Calculated properties

| crystal | space group | system | measured | theory | remark | result |
|---|---|---|---|---|---|---|
| ZrNbGa | I4/mmm | ε_[110] = +3%, uniaxial | - | LDA | - | density of states within about 0.2 eV of the Fermi level 0.882 states/eV per atom |
| Sr2Co3Sb4 | P-4m2 | - | - | r²SCAN | - | density of states within about 0.2 eV of the Fermi level 0.544 states/eV per atom; spin polarisation near the Fermi level -20.30 %; largest spin moment on one atom 1.057 μB |
| antifluorite Mg₂Ge | - | ε_[001] = +2%, uniaxial | unstrained Mg2Ge (Fm-3m): refractive index = 3.73 | mTASK | - | onset of strong absorption (10 per μm) 3.181 eV; reflectance at 589 nm 29.08 %; refractive index at 589 nm 3.340; extinction coefficient at 589 nm 0.000; refractive index at 193 nm 0.972; extinction coefficient at 193 nm 2.561 |
| C₂H₄N₄ | Cc | - | - | rVV10 | - | lattice constant a 4.555 Å; lattice constant b 12.57 Å; lattice constant c 7.018 Å; density 1.453 g/cm³; mean distance to the nearest neighbour 1.179 Å; β of the conventional cell 106.9 ° |
| MoB | I4₁/amd | at 2 GPa | - | HSE06 | - | density of states within about 0.2 eV of the Fermi level 0.268 states/eV per atom |
| Pd₆Cu | C2/m | - | - | r²SCAN | - | density 11.50 g/cm³; mean distance to the nearest neighbour 2.697 Å; lattice constant a 8.697 Å; lattice constant b 3.845 Å; lattice constant c 6.127 Å; β of the conventional cell 98.11 ° |
| WNi₃ | P6₃/mmc | biaxially strained by +2.4% in the (11-20) plane | - | r²SCAN | - | lattice constant a 5.108 Å; lattice constant c 4.342 Å; density 12.45 g/cm³; mean distance to the nearest neighbour 2.472 Å; shortest distance from Ni to its first shell of neighbours 2.469 Å; longest distance from Ni to its first shell of neighbours 2.629 Å |
| Co₂Pt₄AuCu | P4mm | - | - | PBEsol | - | formation energy -0.1 eV per atom |
| L21 ZrCo₂Al | - | - | - | PBEsol | - | density of states within about 0.2 eV of the Fermi level 0.492 states/eV per atom; mean Fermi velocity 3.144 10⁵ m/s; spin polarisation near the Fermi level 54.41 %; shear modulus (Hill average) 85.65 GPa; Young's modulus (Hill average) 221.3 GPa; elastic constant C11 275.9 GPa |
| CuAlTe₂ | R3m | - | - | MACE-MPA-0 (machine-learned potential) | - | shear modulus (Hill average) 17.78 GPa; Young's modulus (Hill average) 47.36 GPa; elastic constant C11 78.08 GPa; elastic constant C12 39.30 GPa; elastic constant C13 27.45 GPa; elastic constant C33 78.11 GPa |
| C5H4Br2OS2 | C2/c | at 4 GPa | C5H4Br2OS2 (C2/c) at ambient pressure: volume = 15.00 Å³/atom (100 K, diffraction) | r2SCAN+D3(BJ) | - | volume 12 Å³ per atom |
| LaAg₅ | F-43m | - | - | optB86b-vdW | - | density of states within about 0.2 eV of the Fermi level 0.571 states/eV per atom |
| CO₂ | P4₂/mnm | at 2 GPa | - | HSE06+D3 | - | theoretical band gap 8.4 eV |
| AgInBi | R3m | - | - | LDA | - | density of states within about 0.2 eV of the Fermi level 0.389 states/eV per atom |
| La2Co2SiGeP2 | P21/m | spins ferromagnetic | - | PBEsol | - | lattice constant a 8.078 Å; lattice constant b 4.037 Å; lattice constant c 9.105 Å; density 6.244 g/cm³; mean distance to the nearest neighbour 2.441 Å; β of the conventional cell 90.08 ° |
| ordered Mg₀.₅Cd₀.₅Cl | P6₃/mmc | - | - | PET-OMat-S (machine-learned potential) | doubtful: it includes the strain energy of another functional's geometry | energy relative to the R-3m structure -0.05 meV/atom |
| Ba3As2S8 | P-3m1 | +1.5% biaxial strain in the (0001) plane | - | mBJ | - | mean electron effective mass 0.51 electron masses |
| CrPt₁₂Zn₃ | P4/mmm | biaxially strained by -1.5% in the (001) plane | - | HSE06 | - | theoretical band gap 0.0 eV |
| Hf₂RhHg₃ | P4mm | - | - | OFR2 | - | density of states within about 0.2 eV of the Fermi level 0.535 states/eV per atom |
| FeRu2Ga | Fm-3m | at 6 GPa | - | optB86b-vdW+SOC | - | density of states within about 0.2 eV of the Fermi level 0.817 states/eV per atom; largest spin moment on one atom 2.597 μB; largest orbital moment on one atom, in size 0.079 μB |
| COS | R3m | - | a = 6.21, c = 5.87 Å (F0_2, below 135 K) | HSE06+D3 | - | lattice constant a 6.357 Å; lattice constant c 5.886 Å; density 1.453 g/cm³; mean distance to the nearest neighbour 1.290 Å; shortest distance from C to its first shell of neighbours 1.162 Å; longest distance from C to its first shell of neighbours 1.162 Å |
| ScMnPt₂ | P4/mmm | - | - | WC | - | net magnetic moment 1.0 μB per atom |
| Ru5CoPd3Pt | Pmm2 | - | - | PBEsol | - | volume 14 Å³ per atom |
| Mn₂Ge | P6₃/mmc | biaxially strained by +0.75% in the (0001) plane | - | PBEsol | - | energy relative to the unstrained cell 1.666 meV/atom; mean in-plane stress, positive in tension 3.220 GPa |
| ReSSe | P6₃mc | - | - | rev-vdW-DF2 | - | lattice constant a 3.157 Å; lattice constant c 12.87 Å; density 8.886 g/cm³; mean distance to the nearest neighbour 2.448 Å |
| TiCo₅ | F-43m | keeping the HfCo₅ lattice | - | mBEEF | doubtful | net magnetic moment 1.2 μB per atom |
| MgSnP₂O₈ | C2/m | biaxially strained by +0.5% in the (010) plane | - | PBEsol | - | theoretical smallest direct gap 2.960 eV |
| InB₅AsSb₅ | P3m1 | - | - | r²SCAN | - | density of states within about 0.4 eV of the Fermi level 0.076 states/eV per atom |
| Sb₂O₃ | P6₃mc | - | Sb2O3 (phase not stated): band gap = 4.2 eV | vdW-DF-cx | - | theoretical band gap 0.9 eV |
| SbN₂F₅ | Immm | - | - | evGW@r2SCAN | - | theoretical band gap 10.8 eV |
| Mn₂Fe₅Pt | Imm2 | keeping the Mn₂Fe₅Ni lattice | - | PBEsol | - | mean distance to the nearest neighbour 2.351 Å; mean distance from the Pt site to its 12 nearest neighbours 2.471 Å |
| CuIn₃As₂S₂ | P-4m2 | - | - | r²SCAN | - | theoretical band gap 0.0 eV |